How well do first-principles methods describe K2GeTe4 (P21/c)?

Volume
- calculated, r2SCAN: 38.47 Å³/atom
- calculated, r2SCAN+rVV10: 36.69 Å³/atom
- calculated, HSEsol: 36.76 Å³/atom
- calculated, HSE06: 39.55 Å³/atom
- measured: 37.42 Å³/atom (diffraction)